Computed values

Ag1 Au1 Pd2 (space group C2/m), at 5 GPa / PET-OMat-S (machine-learned potential) / atomic volume: 15.9 Å³/atom
beta-trilithium vanadate, at 3 GPa / PET-OMat-S+D3(BJ) (machine-learned potential) / atomic volume: 10.1 Å³/atom; vs experimental value: Li3VO4 (Pmn21) at ambient pressure: volume = 10.65 Å³/atom (diffraction)